Computed values

Formula  Symmetry  Case  Theory  Remark  Result  expt.
beta-strontium cyanamide  -  on the r2SCAN structure  G0W0 and the Bethe-Salpeter equation, for the lowest exciton, which may be dark or indirect  estimated for the indirect exciton, with the direct one at 5.12 eV  calculated optical gap 4.15 eV  -
orthorhombic praseodymium scandate  -  -  RPBE  of the electrons alone, at long wavelengths  refractive index 2.21; birefringence 0.0605  PrScO3 (Pnma): refractive index 2.2 (film, ellipsometry at 400 nm)
rock-salt cobalt(II) oxide  Fm-3m  -  r²SCAN+D3  D3 may have made this false  lattice constant a 4.253 Å  a = 4.28 Å (rock salt)
MgCu2-type HfMo2  -  -  DFT (PBE)  -  formation energy -0.2 eV per atom  formation enthalpy -19.2 kJ/mol (powder, high-temperature direct synthesis calorimetry)
rock-salt ytterbium monosulfide  -  -  HSEsol  -  volume 22 Å³ per atom  volume 22.87 Å³/atom (diffraction)
B1 lithium bromide  -  -  PBE+D3  -  formation energy -1.6 eV per atom  formation enthalpy -83.9 kcal/mol, or -1.82 eV/atom (NaCl type, 298 K)
Sr2Nb2O7  Cmc21  -  PBE0  -  formation energy -3.1 eV per atom  -
CsYCdSe3  Cmcm  -  optB86b-vdW  -  volume 31 Å³ per atom  volume 30.91 Å³/atom (153 K, diffraction)
γ-cesium lead triiodide  Pnma  -  B3LYP  -  calculated least direct gap 2.91 eV  -
antimony arsenide  R3m  -  OFR2  -  lattice constant a 4.047 Å; lattice constant c 10.716 Å  a = 4.066, c = 10.889 Å (single crystal, 295 K, single-crystal X-ray diffraction)
Mo5Ge3  P6_3/mcm  -  r²SCAN+D4  -  spin moment of Mo 0.19 μB  -
vanadyl molybdate  P4/n  -  revTPSS  -  spin moment of V 0.61 μB  ordered moment 0.41 μB (for V, 2 K, neutron powder diffraction)
CsNO3  P31  -  B3LYP  -  volume 19 Å³ per atom  volume 17.70 Å³/atom (diffraction)
A15 V3Sn  -  -  r²SCAN+D3  -  formation energy -0.1 eV per atom  formation enthalpy -66.9 kJ/mol (cubic, 298 K)
Na2CdSnS4  C2  -  revPBE  -  formation energy -0.8 eV per atom  -
La3Si2  P4/mbm  -  optB88-vdW  -  lattice constant a 7.922 Å; lattice constant c 4.439 Å  a = 7.87, c = 4.5 Å